{"compound": "high-temperature tetragonal niobium oxide phosphate", "system": "vanadium on the Nb site, site fraction 1/4", "method": "r2SCAN meta-GGA", "a-axis length [Å]": 6.351, "unit-cell parameter c [Å]": 4.129, "mean dopant–neighbour distance over the 5 closest atoms [Å]": 1.836, "change in average atomic volume [%]": -1.456}
{"compound": "Ta2ZnBrCl5", "space_group": "Cm", "method": "vdW-DF2", "remark": "doubtful: the average over energy may be far from the value at the Fermi level itself, and can even change the other way", "DOS within ~0.4 eV of EF [states/eV per atom]": 0.313}
{"compound": "ilmenite-type zinc tin trioxide", "space_group": "R-3", "system": "Mg on the Sn site, site fraction 1/8", "method": "BEEF-vdW", "M_tot per cell [μB]": 1.999, "largest local spin magnetic moment μ_spin [μB]": 0.170}
{"compound": "Ag2Cu2TeO6", "system": "(010) film, about 9 Å thick (on the ordered crystal's own axes)", "method": "HSE06 hybrid DFT", "remark": "not the ground state; doubtful", "electron affinity (EA) [eV]": 4.03}
{"compound": "MgScRhPd", "space_group": "F-43m", "system": "(110) surface, 6.7 Å thick", "method": "r2SCAN meta-GGA", "work function φ [eV]": 4.02}
{"compound": "Ba2AgZn4Al3", "space_group": "P-4m2", "method": "r2SCAN meta-GGA", "DOS within ~0.4 eV of EF [states/eV per atom]": 0.474}
{"compound": "CaInO2Cl", "space_group": "C2/m", "system": "(100) surface, 21.6 Å thick", "method": "HISS", "electron affinity (EA) [eV]": 3.65}
{"compound": "ordered W0.75Mo0.25Se0.75Te1.25", "space_group": "P3m1", "system": "Nb on the W site (next to 6 Se), site fraction 1/9", "method": "r2SCAN meta-GGA", "calculated widest gap in the density of states around EF [eV]": 0.287, "calculated energy gap between occupied and unoccupied states [eV]": 0.000}
{"compound": "CaLa2Ru", "space_group": "C2/m", "method": "SCAN+rVV10", "DOS within ~0.4 eV of EF [states/eV per atom]": 0.786}
{"compound": "Zr2PdAu3", "space_group": "P4mm", "system": "Cd on the Pd site, site fraction 1/4", "method": "r2SCAN meta-GGA", "DOS within ~0.4 eV of EF [states/eV per atom]": 0.461}
{"compound": "Ru2Ir", "space_group": "P-3m1", "system": "(10-10) surface, 9.4 Å thick", "method": "DFT-LDA", "work function φ [eV]": 5.09}
{"compound": "Cu3Pd3Au6In4", "space_group": "Fmmm", "method": "r2SCAN meta-GGA", "calculated VBM–CBM gap [eV]": 0.00}
{"compound": "Ba4MgIn", "space_group": "P4/mmm", "method": "PET-MAD-S 1.6 (machine-learned potential)", "average volume per atom [Å3/atom]": 48.4}
{"compound": "cubic perovskite barium tin oxide", "method": "optB88-vdW", "average volume per atom [Å3/atom]": 14.9, "experiment": "volume = 13.87 Å³/atom (diffraction)"}
{"compound": "Ga3AlP3Sb", "space_group": "R3m", "system": "(11-20) surface, 4.0 Å film", "method": "PBEsol+D3(BJ)", "calculated Eg^dir [eV]": 1.879}
{"compound": "Ti3Pt2Si3", "space_group": "Cmcm", "system": "Ta substituting for Ti (15-fold site), 1 in 18", "method": "MACE-MPA-0 (machine-learned potential)", "ΔE_sub [eV]": 0.61}